Simulation summary

Formula & Symmetry & System & Functional & Result & experiment \\
\hline
trigonal ZrTiTaN3 & #164 & P-3m1 order with 33% unlike pairs & DFT (PBEsol) & formation energy -1.67 eV/atom & - \\
orthorhombic MgZn3O4 & #38 & -3.6% biaxial strain in the (010) plane & PBE0@PBE & computed E_g^dir 3.856 eV & MgZn3O4 (alloy, P63mc): band gap 3.83 eV (film, optical absorption) \\